Computed values

LaRu2GaGe in I4mm | PBEsol | resistivity at 300 K of a square wire 8 nm wide: 80.1 μΩ cm
WMo₂Se₄S₂ in P3m1, No. 156 | r2SCAN+D4 | formation energy: -0.80 eV per atom
CaYPt₂P₂ in P6̄m2, No. 187 | r2SCAN+rVV10 | volume: 19.3 Å³ per atom
SbSeI in Pnma, No. 62 | r2SCAN, of the electrons alone, at long wavelengths | birefringence: 0.918 | refractive index: 3.128
LuThRh6 in Fm-3m, wavelength: 633, thickness: 10 | PBEsol | least plasma energy over polarisations: 5.48 eV | width of the clear window above the lowest plasmon: 0.00 eV | reflectance at 633 nm: 76 % | plasmonic quality −ε1/ε2 at 633 nm: 1.02 | lightness L*: 87 | redness a*: -7
cubic perovskite PbGeO₃ | r2SCAN | electron effective mass: 0.18 electron masses
WO₃ in P6mm, No. 183 | r2SCAN | formation energy: -2.29 eV per atom; vs measured: WO3 (P21/c): formation enthalpy -843.4 kJ/mol, or -2.185 eV/atom
SrCdTlH in P4/nmm, No. 129 | rev-vdW-DF2 | density: 7.36 g/cm³ | states at Fermi level: 0.467 per eV per atom
BiTaO4 in C2/c | r2SCAN+D3 | volume: 13.8 Å³ per atom; vs measured: BiTaO4 (Pnna): volume 13.72 Å³/atom (diffraction)
K₂ZnSnAs₂ in P3m1, No. 156 | r2SCAN | density: 3.91 g/cm³ | energy above competing phases: 13 meV/atom | cohesive energy: 2.57 eV/atom
Hf6Ni16Si7 in Fm-3m | r2SCAN | volume: 12.5 Å³ per atom
CaMgInP₂ in R3̄m, No. 166 | r2SCAN+rVV10 | volume: 23.0 Å³ per atom
TiBeSi in P6₃/mmc, No. 194 | r2SCAN, from the Fermi surface | mean plasma frequency: 3.33 eV
Ba2ZnAlGe2 in P-6m2 | linear response in PBEsol | electron-phonon coupling λ: 1.32
alpha-B₂O₃ in P3₁21, No. 152 | r2SCAN+rVV10 | lowest optical vibration at Γ: 128 cm⁻¹ | highest vibration at Γ, with the longitudinal shift: 1591 cm⁻¹
Ba₂RhSbO₆ in Fm3̄m, No. 225 | r2SCAN | volume: 13.4 Å³ per atom
CaCrO₄ in I4₁/amd, No. 141 | r2SCAN | density: 3.17 g/cm³ | energy above competing phases: -173 meV/atom | cohesive energy: 5.35 eV/atom; vs measured: density 3.142 g/cm³ (chromatite, from unit cell)
Na₂YInO₄ in C2/m, No. 12 | r2SCAN | density: 4.98 g/cm³ | energy above competing phases: 30 meV/atom | cohesive energy: 4.94 eV/atom
TlAgZnTe₂ in I4̄m2, No. 119 | HSE06 | computed least direct gap: 1.57 eV
Ba₂IrB in Cmce, No. 64 | r2SCAN | formation energy: -0.35 eV per atom
Rh₂AlSi in Fm3̄m, No. 225 | r2SCAN | magnetic moment: 0.18 μB per atom
CaIn₂N₂ in P6₃/mmc, No. 194 | DD-r2SCANH with spin-orbit coupling | computed band gap: 1.48 eV
ZrRe2 in Fd-3m | r2SCAN | volume: 17.4 Å³ per atom
LiYRhSb in F4̄3m, No. 216 | r2SCAN | density: 7.34 g/cm³ | cohesive energy: 4.34 eV/atom